When a neutral Mo vacancy (next to 4 Co and 4 Mo) in Mo2CoAl (F-43m) (32-atom cell) is calculated with PBEsol, the near-Fermi-level density of states (DOS, window half-width ≈ 0.4 eV) is 0.976 states/eV per atom.

When a neutral Se vacancy (site 2 of 3) in W2SSe3 (P3m1) (24-atom cell, from the pure elements) is calculated with LDA (remark: doubtful: it includes the strain energy of another functional's geometry), the ΔEf is 3.26 eV.

When MgGe5O6 (Pmm2, orthorhombic) is calculated with r2SCAN, the calculated band gap is 0.84 eV.

When Al2O3 (R3m) is calculated with r²SCAN+rVV10, the calculated maximum bandgap in the neighbourhood of the Fermi energy is 5.020 eV and the calculated highest occupied to lowest unoccupied eigenvalue gap is 5.020 eV. In experiments on Al2O3 (hR10, R-3c), the band gap is 8.7 eV (ceramic, >99% purity).

We ran PBEsol on Ti3TlC (Pm-3m) and found that its unit-cell parameter a is 4.209 Å. When it is measured, a = 4.209 Å (cubic antiperovskite).

When Li7Sn2 (Cmmm) is calculated with PET-MAD-S 1.6 (machine-learned potential), the enthalpy of formation is -0.42 eV/atom. As measured, it has a formation enthalpy of -366.3 kJ/mol, or -0.4218 eV/atom (powder, 298 K).

We ran r2SCAN on Ba4SnPbO8 (Cmmm, orthorhombic) and found that its crystal density is 6.949 g/cm^3, its mean distance to the closest neighbouring atom is 2.238 Å, its unit-cell parameter a is 6.009 Å, its lattice constant b is 13.28 Å, its c-axis length is 6.008 Å and its average distance from Pb to its 6 nearest neighbors is 2.169 Å.

We ran r²SCAN+rVV10 on diruthenium phosphide (Fm-3m, cubic) (remark: doubtful: it includes the strain energy of another functional's geometry) and found that its enthalpy of formation is -0.35 eV/atom.